1. monoclinic Ga3AlSeTe5(010) surface (space group No. 8), 4.1 Å film: DFT-PBEsol computed minimum direct band gap 1.486 eV
2. monoclinic CdZn3Te4(010) surface (space group No. 8), 10.9 Å film: DFT-PBEsol computed minimum direct band gap 1.590 eV
3. rhombohedral CdS(11-20) surface (space group No. 160), 4.1 Å film: DFT-HSE06 computed minimum direct band gap 3.243 eV [experimental value: bulk CdS (wurtzite, P63mc): band gap 2.42 eV (at Γ)]
4. monoclinic HfSn2S2Se4 (space group No. 12), 2D sheet, 1 layer: HSE06+D3 computed minimum direct band gap 1.648 eV
5. CsKC2 (space group Pnma), (010) surface, 8.8 Å film: HISS computed minimum direct band gap 3.833 eV
6. orthorhombic RbSr2BiO5(100) surface (space group No. 71), 4.2 Å film: HISS+SOC computed minimum direct band gap 3.727 eV
7. cubic TaRhCuGa (space group No. 216): DFT-HSE06 computed minimum direct band gap 1.475 eV
8. orthorhombic NbReS2Te2(110) surface (space group No. 44), 5.1 Å film: DFT-HSE06 (remark: doubtful) computed minimum direct band gap 0.656 eV
9. Cs3F2Cl (space group P-3m1), (10-10) surface, 7.6 Å film: HISS computed minimum direct band gap 6.223 eV
10. orthorhombic Sc2Se2Te(100) surface (space group No. 71), 7.8 Å film: DFT-HSE06 computed minimum direct band gap 1.657 eV
11. KTlCdSnTe4 (space group I222), (010) surface, 16.8 Å film: DFT-HSE06 computed minimum direct band gap 2.005 eV
12. tetragonal Ba2MgS2I2(100) surface (space group No. 139), 9.9 Å film: DFT-HSE06 computed minimum direct band gap 3.811 eV
13. tetragonal FrLiMgTe2(100) surface (space group No. 119), 6.9 Å film: DFT-HSE06 (remark: doubtful: the cells may differ in a second way, such as a distortion that only some of them made, so their differences needn't come from the stated change) computed minimum direct band gap 2.072 eV
14. tetragonal CaNiAsN(100) surface (space group No. 129), 3.7 Å film: DFT-HSE06 computed minimum direct band gap 0.580 eV
15. Cd4Se3Te (space group R3m), (11-20) surface, 4.4 Å film: DFT-HSE06 computed minimum direct band gap 2.736 eV
16. vacancy-ordered double perovskite Cs2ZrCl6: HSEsol computed minimum direct band gap 5.042 eV [experimental value: Cs2ZrCl6 (Fm-3m): optical gap 4.77 eV (nanostructure, UV-visible absorption onset)]
17. KN3 (space group R-3m), (11-20) surface, 8.3 Å film: r²SCAN+rVV10 computed minimum direct band gap 4.432 eV
18. CdInSbSe, (11-20)-oriented film, about 9 Å thick (on the ordered crystal's own axes): PBEsol+D3 computed minimum direct band gap 1.083 eV
19. Li5CuO4, (100)-oriented film, about 10 Å thick (on the ordered crystal's own axes), with K for the outermost Li: rev-vdW-DF2 (remark: doubtful: the gap is so narrow that the bands may be crossed or inverted) computed minimum direct band gap 0.226 eV
20. monoclinic Mo2STe3 (space group No. 12), 2D sheet, 1 layer: rVV10 computed minimum direct band gap 1.078 eV
21. trigonal Ba2MgF6(10-10) surface (space group No. 164), 14.9 Å film: HSE12+SOC computed minimum direct band gap 7.287 eV
22. rhombohedral InGa4N2As3(11-20) surface (space group No. 160), 5.6 Å film: DFT-HSE06 (remark: doubtful: the cell's symmetry or starting geometry may have kept it from a lower structure) computed minimum direct band gap 1.306 eV
23. monoclinic Al5P4As(010) surface (space group No. 8), 3.9 Å film: HISS computed minimum direct band gap 3.379 eV
24. BeCdHgTe3 (space group Cm): DFT-HSE06 computed minimum direct band gap 1.488 eV, hole effective mass (harmonic mean over directions) 0.231 m0
25. monoclinic CaTlI3 (space group No. 11), 2D sheet, 3 layers: HISS+SOC computed minimum direct band gap 3.806 eV
26. orthorhombic KCaClBr2 (space group No. 63): DFT-HSE06 computed minimum direct band gap 5.852 eV
27. VCoAs, (110)-oriented film, about 8 Å thick (on the ordered crystal's own axes), with Ir for the outermost Co: DFT-r2SCAN computed minimum direct band gap 0.281 eV
28. In2HfSe3 (space group P21/m), sheet, 1 layer: rVV10 computed minimum direct band gap 0.627 eV
29. orthorhombic Cu2CdSiS2Se2(110) surface (space group No. 42), 5.5 Å film: DFT-PBEsol computed minimum direct band gap 0.996 eV
30. tetragonal Mg5ZnO6 (space group No. 115): DFT-HSE06 computed minimum direct band gap 4.064 eV
31. rhombohedral LaOH (space group No. 166): DFT-HSE06 computed minimum direct band gap 4.817 eV
32. Cd2Hg2ZnS5 (space group Cm), (010) surface, 8.1 Å film: HSE12s computed minimum direct band gap 2.306 eV